Simulation summary

compound, symmetry, case, method, volume [Å³ per atom], observed
AgInTe2, I-42d, at 2 GPa, DFT (PBEsol), 32, AgInTe2 (I-42d) at ambient pressure: volume 33.02 Å³/atom (diffraction)
Mn2NbV3, #123, -, DFT (PBEsol), 13, -
NiBaCl6, #166, -, DFT (r2SCAN), 24, -
β-BiI, C2/m, -, DFT (LDA), 37, volume 39.78 Å³/atom (diffraction)
In2ScKBr6, #146, -, PET-OMat-S (machine-learned potential), 38, -
TiCuAg3Al, Amm2, -, MACE-MPA-0 (machine-learned potential), 16, -
In2Sc2YN5, #12, -, DFT (r2SCAN), 13, -
Ni2CoRuSi8, #166, under 9 GPa, hybrid DFT (HSE06), 13, -
Be3Hg2SSe4, #160, -, PET-MAD-S 1.6 (machine-learned potential), 21, -
CdSb2, P-3m1, -, PET-OMat-S (machine-learned potential), 30, -
PtSn2VTe8, #164, -, r2SCAN+rVV10, 29, -
C7H6P2, #4, -, rVV10, 12, -
AlGa6N6As, #160, under 2 GPa, PET-MAD-S 1.6 (machine-learned potential), 12, -
cubic germanium telluride, #225, under 4 GPa, DFT (r2SCAN), 25, GeTe (Fm-3m) at ambient pressure: volume 27.16 Å³/atom (diffraction)
hexagonal close-packed yttrium, -, -, MACE-MPA-0 (machine-learned potential), 32, volume 33.01 Å³/atom (diffraction)
IrBa3O6, #225, -, MACE-MPA-0 (machine-learned potential), 18, -